Calculated properties

According to LDA+SOC, Ta2Mn3Al (space group P4/mmm) (-1.2% biaxial strain in the (110) plane) has a DOS within ~0.2 eV of EF of 1.053 states/eV per atom, a largest atomic spin magnetic moment of 0.677 μB and a largest magnitude of the atomic orbital moment μL of 0.041 μB.

According to TASK, Zr4CrN5 (space group R-3m, #166) (+3.6% uniaxial strain along [0001], other dimensions held) has a DOS within ~0.2 eV of EF of 0.331 states/eV per atom, a spin polarization ratio near the Fermi energy of 4.48 % and a largest atomic spin magnetic moment of 2.951 μB.

At the LDA level, Au4InSb3 (space group Cmmm, #65) (+0.75% biaxial strain in the (010) plane) shows a DOS within ~0.2 eV of EF of 0.456 states/eV per atom.

According to optPBE-vdW, Pd2AgSb (space group P4/mmm) has a DOS within ~0.2 eV of EF of 0.393 states/eV per atom and a mean Fermi velocity ⟨vF⟩ of 6.637 10⁵ m/s.

At the HSE06 level, Sc4PtAg2Ga (space group R-3m, #166) shows a DOS within ~0.2 eV of EF of 0.522 states/eV per atom.

According to PBEsol, Ag2CuGa2 (space group I4mm, #107) has a DOS within ~0.2 eV of EF of 0.295 states/eV per atom.

At the r²SCAN-L level, Ca5Mg4Al (space group P4/mmm, #123) shows a DOS within ~0.2 eV of EF of 0.731 states/eV per atom.

According to r2SCAN, Pb4HgS4Te (space group I4/m) has a DOS within ~0.2 eV of EF of 0.132 states/eV per atom.

At the PBEsol level, V2Ru (space group P-3m1, #164) shows a DOS within ~0.2 eV of EF of 0.582 states/eV per atom, a polycrystalline shear modulus in the Voigt-Reuss-Hill approximation of 115.5 GPa, a VRH Young's modulus of 301.6 GPa, a second-order elastic constant C11 of 400.7 GPa, a second-order elastic constant C12 of 176.6 GPa and a second-order elastic constant C13 of 195.2 GPa.

According to LDA, FeAl (space group Pm-3m, #221) (+3% shear strain between [001] and [110]) has a DOS within ~0.2 eV of EF of 1.138 states/eV per atom, a mean Fermi velocity ⟨vF⟩ of 3.195 10⁵ m/s, a spin polarization ratio near the Fermi energy of -54.84 %, a largest atomic spin magnetic moment of 0.606 μB, an energy relative to the unstrained structure of 4.994 meV per atom and a τ_shear of 4.791 GPa. When unstrained FeAl (Pm-3m) is measured, the ordered moment is 0 μB (for Fe).

At the optPBE-vdW level, TiAl5TaCr2 (space group Cm) shows a DOS within ~0.2 eV of EF of 0.609 states/eV per atom.

According to LDA, TaNi6Cd (space group P4/mmm) has a DOS within ~0.2 eV of EF of 0.784 states/eV per atom.